Computed values

| crystal | space group | case | lab value | theory | remark | result |
|---|---|---|---|---|---|---|
| rhombohedral Sc2MnFeO6 | No. 146 | - | - | rev-vdW-DF2+U | - | density of states within about 0.2 eV of the Fermi level 0.368 states/eV per atom; spin polarisation near the Fermi level -100 %; largest spin moment on one atom 4.205 μB |
| trigonal NiPtCu | No. 156 | - | - | PBE | - | density of states within about 0.2 eV of the Fermi level 1.231 states/eV per atom; mean Fermi velocity 3.033 10⁵ m/s; spin polarisation near the Fermi level -65.53 %; largest spin moment on one atom 0.565 μB |
| MnP-type FeAs | - | - | - | PBE | doubtful | density of states within about 0.2 eV of the Fermi level 0.296 states/eV per atom |
| tetragonal Mg6Zn2CN | No. 123 | biaxially strained by +1.6% in the (100) plane, cell otherwise fixed | - | PBE+D3 | - | density of states within about 0.2 eV of the Fermi level 0.332 states/eV per atom |
| briartite (Cu2FeGeS4) | - | +0.8% strain applied along the [001] axis | Cu2FeGeS4 (I-42m): ordered moment = 3.5 μB (for Fe, give or take 0.3, at 4.2 K, by neutron diffraction, on a powder) | PBE | not the ground state | density of states within about 0.2 eV of the Fermi level 0.242 states/eV per atom; spin polarisation near the Fermi level -53.25 %; largest spin moment on one atom 2.994 μB; energy relative to the unstrained cell 0.229 meV/atom; uniaxial stress, positive in tension 0.466 GPa |
| 1T-TiTe2 | - | - | - | PBE+D3(BJ) | - | density of states within about 0.2 eV of the Fermi level 0.470 states/eV per atom; mean Fermi velocity 4.610 10⁵ m/s; Drude plasma energy (mean over directions) 3.506 eV; Drude plasma energy (in the basal plane) 3.965 eV; Drude plasma energy (along c) 2.329 eV; resistivity times mean free path, ρλ (mean over directions) 20.42 10⁻¹⁶ Ω m² |
| trigonal Zr2VN3 | No. 164 | constrained to the Zr2NbN3 lattice | - | WC | - | density of states within about 0.2 eV of the Fermi level 0.656 states/eV per atom; spin polarisation near the Fermi level 43.41 %; largest spin moment on one atom 0.978 μB |
| rhombohedral Ru2Ir2Co | No. 160 | +4.5% uniaxial deformation along [0001], cell otherwise fixed | - | PBEsol | - | density of states within about 0.2 eV of the Fermi level 1.164 states/eV per atom; spin polarisation near the Fermi level -11.65 %; largest spin moment on one atom 1.562 μB; energy relative to the unstrained cell 46.95 meV/atom; uniaxial stress, positive in tension 23.93 GPa |
| trigonal MoSnTe4 | No. 156 | - | - | r2SCAN | - | density of states within about 0.2 eV of the Fermi level 0.624 states/eV per atom |
| orthorhombic RuFe5Pt2 | No. 65 | - | - | WC | - | density of states within about 0.2 eV of the Fermi level 1.390 states/eV per atom; spin polarisation near the Fermi level -0.55 %; largest spin moment on one atom 2.706 μB |
| orthorhombic ordered Ge0.375Si0.625 | No. 38 | constrained to the Pb3Si5 lattice | - | PBEsol | - | density of states within about 0.2 eV of the Fermi level 0.072 states/eV per atom |
| ordered ReS1.5Se0.5 | - | sheet | - | r2SCAN+rVV10 | doubtful: the cells may differ in a second way, such as a distortion that only some of them made, so their differences needn't come from the stated change | density of states within about 0.2 eV of the Fermi level 0.260 states/eV per atom |
| MgCu2-type BaPd2 | - | - | - | PBE | doubtful | density of states within about 0.2 eV of the Fermi level 0.198 states/eV per atom |
| cubic Hg3Bi2 | No. 224 | - | - | r2SCAN | - | density of states within about 0.2 eV of the Fermi level 0.559 states/eV per atom |
| ZrN | P63/mmc | - | - | PW91 | - | density of states within about 0.2 eV of the Fermi level 0.277 states/eV per atom |
| hexagonal ReSTe | No. 187 | at a pressure of 8 GPa | - | LDA | - | density of states within about 0.2 eV of the Fermi level 0.772 states/eV per atom |
| AuAlCl4 | R-3m | - | - | r2SCAN | - | density of states within about 0.2 eV of the Fermi level 0.893 states/eV per atom |
| NbS2 | - | sheet | - | r2SCAN | - | density of states within about 0.2 eV of the Fermi level 0.885 states/eV per atom |
| NbO2 | Fm-3m | at 6 GPa | - | r2SCAN | - | density of states within about 0.2 eV of the Fermi level 1.155 states/eV per atom; mean Fermi velocity 1.874 10⁵ m/s |
| hexagonal ordered Ta0.5Nb0.5N | No. 187 | - | - | r2SCAN | doubtful | density of states within about 0.2 eV of the Fermi level 0.047 states/eV per atom |
| rhombohedral CuGaO2 | No. 160 | at a pressure of 1.5 GPa | - | PBE | - | density of states within about 0.2 eV of the Fermi level 0.380 states/eV per atom; mean Fermi velocity 1.703 10⁵ m/s |
| rhombohedral CdCuGeSiO6 | No. 146 | - | - | PBEsol+D3(BJ) | - | density of states within about 0.2 eV of the Fermi level 0.309 states/eV per atom; spin polarisation near the Fermi level -99.40 %; largest spin moment on one atom 0.601 μB |
| trigonal Mn2Sb2O5 | No. 164 | - | - | optB88-vdW | doubtful: the average over energy may be far from the value at the Fermi level itself, and can even change the other way | density of states within about 0.2 eV of the Fermi level 0.106 states/eV per atom; spin polarisation near the Fermi level 71.66 % |
| hexagonal LaNi2Si3 | No. 191 | (0001)-plane biaxial strain: +0.8% | - | PBEsol | - | density of states within about 0.2 eV of the Fermi level 0.470 states/eV per atom; energy relative to the unstrained cell 1.357 meV/atom; mean in-plane stress, positive in tension 1.919 GPa |
| rhombohedral SnSSe | No. 160 | constrained to the WSSe lattice | - | LDA | - | density of states within about 0.2 eV of the Fermi level 0.587 states/eV per atom; mean Fermi velocity 7.249 10⁵ m/s |
| tetragonal ZrAu2 | No. 139 | - | - | LDA | - | density of states within about 0.2 eV of the Fermi level 0.552 states/eV per atom; mean Fermi velocity 2.517 10⁵ m/s |
| cubic KRbCo2F6 | No. 225 | - | - | PBE | - | density of states within about 0.2 eV of the Fermi level 1.536 states/eV per atom; largest spin moment on one atom 2.496 μB |
| rock-salt LaTe | No. 225 | (110)-plane biaxial strain: +0.75% | - | r2SCAN | - | density of states within about 0.2 eV of the Fermi level 0.690 states/eV per atom; mean Fermi velocity 6.519 10⁵ m/s; energy relative to the unstrained cell 1.098 meV/atom; mean in-plane stress, positive in tension 0.720 GPa |
| β-MoB | Cmcm | - | - | LAK | - | density of states within about 0.2 eV of the Fermi level 0.413 states/eV per atom; mean Fermi velocity 6.190 10⁵ m/s |
| orthorhombic TiNiGeSi | No. 31 | - | - | MS2 | - | density of states within about 0.2 eV of the Fermi level 0.290 states/eV per atom |
| rhombohedral Zr2Ti2CN3 | No. 166 | - | - | TPSS | - | density of states within about 0.2 eV of the Fermi level 0.338 states/eV per atom |
| Ag5CuSn2 | Pmm2 | +1% uniaxial strain along [010] | - | PBE | - | density of states within about 0.2 eV of the Fermi level 0.286 states/eV per atom; energy relative to the unstrained cell 0.290 meV/atom; uniaxial stress, positive in tension 0.601 GPa |